Simulation summary

formula  symmetry  experiment  theory  remark  highest-frequency Γ mode without LO–TO splitting [cm^-1]
H$_{2}$HfMoO$_{6}$  R$\bar{3}$  -  PET-MAD-S 1.6 (machine-learned potential)  without LO-TO splitting  1310
Sr$_{3}$PCl$_{3}$  Pm$\bar{3}$m  -  PET-OMat-S (machine-learned potential)  without LO-TO splitting  216
Ag$_{3}$CuCl$_{4}$  R$\bar{3}$m  -  DFT-PBE  without LO-TO splitting  193
Mg$_{2}$ZnCl$_{6}$  C2/m  -  PET-OMAD-S+D3(BJ) (machine-learned potential)  without LO-TO splitting  368
BaSrHfPbO$_{6}$  F$\bar{4}$3m  -  DFT-PBE  without LO-TO splitting  745
Cd2SeTe  R3m  -  DFT-PBEsol  without LO-TO splitting  176
TiPtS4  P2/m  -  SevenNet-l3i5+D3(BJ) (machine-learned potential)  without LO-TO splitting  333
4H-zinc monosulfide  -  ZnS (F-43m): highest zone-centre phonon = 278 cm⁻¹ (at 16 K, by Raman scattering)  DFT-PBE  without LO-TO splitting  324